Simulation summary

compound & space group & system & theory & remark & result & measured \\
\hline
Cd8 S3 Se1 Te4 & C2, #5 & - & Stillinger-Weber (force field) & - & incompressibility 49 GPa & - \\
ordered BaSe$_{0.8}$Te$_{0.2}$ & I4/m, #87 & - & TASK & - & calculated E$_{g}$ 3.28 eV & - \\
Ge1 Hf1 S8 Zr2 & C222, #21 & - & DFT-PBEsol & - & E$_{form}$ -1.09 eV atom⁻¹ & - \\
CrPd3 & I4/mmm & - & DFT-r2SCAN & - & density of states within about 0.2 eV of the Fermi energy 1.244 states/eV per atom; spin polarization ratio near the Fermi energy 67.60 %; maximum local spin moment 3.520 μB & - \\
ZrSeTe & I212121 & - & DFT-HSE06 & - & E$_{form}$ -0.94 eV atom⁻¹ & - \\
Ag1 Ca1 Mg2 Si1 & I4mm, #107 & - & SevenNet-0 (machine-learned potential) & - & softest optical mode frequency at q = 0 (negative if unstable) 95.67 1/cm & - \\
Hg2 Mg1 Mn3 Te6 & C2, #5 & - & DFT-r2SCAN & - & magnetic moment 1.25 μB per atom & - \\
RhPt5Ru4 & P4/mmm & - & DFT-PBEsol & - & softest optical mode frequency at q = 0 (negative if unstable) 53.65 1/cm & - \\
Nb1 Sb1 Ti1 & P4/nmm, #129 & - & vdW-DF-cx & - & softest optical mode frequency at q = 0 (negative if unstable) 103.6 1/cm & - \\
Fe2 Hf4 Ir1 Rh1 & P4/mmm, #123 & - & N12 & doubtful: it includes the strain energy of another functional's geometry & E$_{form}$ -0.65 eV atom⁻¹ & - \\
Na4CdAs2 & R-3m & +1.2% biaxial strain in the (0001) plane & DD-RSH-CAM & - & calculated smallest valence-to-conduction band gap at the same k-point 1.544 eV & - \\
Hg1 S2 Te1 Zn2 & I$\bar{4}$m2, #119 & - & DFT-HSE06 & doubtful: it includes the strain energy of another functional's geometry & E$_{form}$ -0.54 eV atom⁻¹ & - \\
Ag2 Al3 Co1 & P4/mmm, #123 & - & DFT-PBEsol & without LO-TO splitting & top zone-centre optical mode 359 1/cm & - \\
orthopyroxene magnesium metagermanate & - & -2.25% biaxial strain in (001), no Poisson relaxation & PET-OMAD-S (machine-learned potential) & without LO-TO splitting & top zone-centre optical mode 919 1/cm & unstrained MgGeO3 (Pbca): highest zone-centre phonon 903 cm⁻¹ (powder, micro-Raman spectroscopy) \\
Ag1 Cu3 & Pmm2, #25 & - & HISS & - & V/N 13.6 Å³ per atom & - \\
Be3 Cd1 Cu3 S7 & R3m, #160 & - & DFT-r2SCAN & - & density 3.869 g/cm^3; avg. NN distance r$_{NN}$ 2.187 Å; length of lattice vector a 3.588 Å; c-axis lattice parameter 64.06 Å; average distance from the Cu site to its 4 nearest neighbors 2.240 Å & - \\
C$_{16}$H$_{14}$IN$_{3}$Se$_{2}$ & P1, #1 & - & rVV10 & doubtful: the cell isn't fully relaxed & E$_{form}$ 0.01 eV atom⁻¹ & - \\
Ir4CuAuZn6 & C2/m & C2/m order & DFT-HSE06 & - & calculated E$_{g}$ 0.00 eV & - \\
Mn2GeBr6 & P-31m & - & DFT (LDA) & - & softest optical mode frequency at q = 0 (negative if unstable) 50.08 1/cm & - \\
PdAu2In & P3m1 & -2.25% uniaxial strain along [11-20] & DFT-r2SCAN & - & density of states within about 0.2 eV of the Fermi energy 0.348 states/eV per atom; average electron speed at the Fermi level 7.704 10⁵ m/s; uniaxial stress (tension positive) 0.037 GPa & - \\
Bi1 Br1 Po1 & P3m1, #156 & +1% [11$\bar{2}$0] uniaxial strain & optB88-vdW & - & directionally averaged hole effective mass (harmonic mean) 0.486 mₑ; E$_{strained}$ − E$_{unstrained}$ 0.399 meV/atom; uniaxial stress (tension positive) 0.338 GPa & - \\
C3H9ClSi & P21/m & - & DD-r2SCANH & - & calculated E$_{g}$ 9.60 eV & - \\
Ag3 Al1 Ga2 S6 & P31c, #159 & +2.4% [11$\bar{2}$0] uniaxial strain & SG4 & doubtful: the result may have an error that comes from the set-up or the analysis & CBM effective mass 0.39 mₑ & - \\
HfCoNiSi2 & Cccm & -1.2% biaxial strain in the (001) plane & DFT-r2SCAN & - & length of lattice vector a 5.147 Å; b lattice parameter 9.530 Å; c-axis lattice parameter 5.282 Å; density 9.031 g/cm^3; avg. NN distance r$_{NN}$ 2.336 Å; minimum first-shell distance around Ni 2.232 Å & - \\